Calculated properties

PET-OMat-S (machine-learned potential) run on RuNi₂AgAl₄ (R3̄m, #166) finished: polycrystalline shear modulus in the Voigt-Reuss-Hill approximation = 57.32 GPa, Hill-averaged Young's modulus = 152.3 GPa, stiffness matrix element C11 = 252.9 GPa, stiffness matrix element C12 = 112.5 GPa, stiffness matrix element C13 = 94.96 GPa, stiffness matrix element C33 = 226.5 GPa
r²SCAN run on ordered TiTa₀.₅Nb₀.₅Ru₂ (P4/mmm, #123) finished: length of lattice vector a = 4.405 Å, c-axis length = 6.242 Å, density ρ = 10.61 g cm⁻³, mean nearest-neighbour distance = 2.696 Å, shortest Ti nearest-neighbour distance = 2.692 Å, longest Ti–neighbour distance in the first coordination sphere = 2.706 Å
GGA-PBE run on Rb2FBr (P4/mbm), +1% uniaxial strain along [100] finished: strain energy = 0.251 meV atom⁻¹, axial stress under uniaxial loading (tensile positive) = 0.234 GPa
PET-MAD-S 1.6+D3(BJ) (machine-learned potential) run on ordered Cd₀.₅Zn₀.₅O (Pmn2₁, #31), Pm ordered phase, 50% dissimilar pairs finished: volume = 13.5 A^3/atom
GGA-PBE run on ordered Sn₀.₅Ge₀.₅Se₀.₂₅Te₀.₇₅ (Cm, #8), [001] axis strained uniaxially by -2% finished: length of lattice vector a = 14.51 Å, b = 4.318 Å, c-axis length = 7.604 Å, density ρ = 6.002 g cm⁻³, mean nearest-neighbour distance = 2.883 Å, shortest Ge nearest-neighbour distance = 2.871 Å
GGA-PBEsol run on monoclinic HfO2 (P21/c) finished: calculated direct band gap = 4.112 eV; vs measured: smallest direct gap = 5.61 eV (monoclinic, powder, 300 K, diffuse reflectance)
SevenNet-l3i5 (machine-learned potential) run on ordered NaIn₀.₅Al₀.₅ (F4̄3m, #216) finished: polycrystalline shear modulus in the Voigt-Reuss-Hill approximation = 8.40 GPa, Hill-averaged Young's modulus = 22.97 GPa, stiffness matrix element C11 = 34.09 GPa, stiffness matrix element C12 = 26.21 GPa, stiffness matrix element C44 = 13.87 GPa, VRH Poisson's ratio = 0.367
GGA-PBEsol run on CoNi₂Cu (R3m, #160) finished: volume = 10.6 A^3/atom
RPBE run on Ta₂Nb₃C₂N₃ (Amm2, #38), +2% biaxial strain parallel to (001) finished: average DOS within approximately ±0.2 eV of the Fermi level = 0.515 states/eV per atom
GGA-PBEsol run on TiGe3O8 (C2/m), +1% biaxial strain in the (010) plane finished: volume = 9.8 A^3/atom
LAK run on Sr₂Ti₂As₂OF₂ (I4/mmm, #139) (remark: doubtful: it includes the strain energy of another functional's geometry) finished: ΔEf = -2.60 eV per atom
GGA-PBEsol run on LuGaO₃ (P3m1, #156), -2.4% biaxial strain parallel to (0001) (remark: doubtful) finished: length of lattice vector a = 3.224 Å, c-axis length = 6.605 Å, mean nearest-neighbour distance = 1.948 Å
PET-MAD-S 1.6 (machine-learned potential) run on ScInAlN₃ (P3m1, #156) finished: bulk modulus = 218 GPa
HSE06@PBE run on rh-indium sesquioxide, +2% biaxial strain parallel to (112̄0) finished: calculated energy gap = 2.46 eV; vs measured: unstrained In2O3 (corundum type, R-3c): band gap = 3.0 eV (approximate)
GGA-PBE run on Co₃Au (Pm3̄m, #221), [111] axis strained uniaxially by +3% finished: average DOS within approximately ±0.2 eV of the Fermi level = 1.019 states/eV per atom, mean Fermi speed = 3.377 10⁵ m/s, spin polarisation near the Fermi level = -73.30 %, largest single-site spin moment (m_max) = 1.767 μ_B
vdW-DF-C09 run on TiTaSi₄ (P2₁/m, #11), P21/m ordered phase, 33% dissimilar pairs finished: average DOS within approximately ±0.4 eV of the Fermi level = 0.392 states/eV per atom
PET-OMat-S (machine-learned potential) run on ordered PtGe₀.₂₅Si₀.₇₅ (R3m, #160) finished: ΔEf = -0.47 eV per atom
GGA-PBEsol run on HfNb₄C₂N₃ (R3m, #160), at 4 GPa finished: dilatation ΔV/V = -1.261 %
PBE+D3(BJ) run on 3R-molybdenum(IV) sulfide, +2.4% [112̄0] uniaxial strain, lateral dimensions fixed finished: mean nearest-neighbour distance = 2.398 Å, shortest S nearest-neighbour distance = 2.397 Å, longest S–neighbour distance in the first coordination sphere = 2.414 Å
GW (G0W0 from PBE) run on dibismuth tritelluride (R3̄m, #166) finished: calculated energy gap = 0.48 eV; vs measured: band gap = 0.13 eV (rhombohedral tetradymite, earlier experiments)
GGA-PBEsol run on InBN₂ (P3m1, #156), at 4 GPa (remark: without LO-TO splitting) finished: ω_max(Γ) = 1153 cm⁻¹
SevenNet-0 (machine-learned potential) run on silicon(IV) oxide (Pna2₁, #33) finished: volume = 15.6 A^3/atom; vs measured: SiO2 (P3221): volume = 12.58 Å³/atom (298 K, diffraction)
GGA-PBEsol run on niobium monophosphide (I4₁md, #109), +3% [001] uniaxial strain, lateral dimensions fixed finished: strain energy = 10.14 meV atom⁻¹, axial stress under uniaxial loading (tensile positive) = 7.346 GPa
GGA-PBEsol run on ordered In₀.₂Ga₀.₈P₀.₈Sb₀.₂ (R3m, #160), [0001] axis strained uniaxially by +0.5% finished: average transverse strain = -0.083 %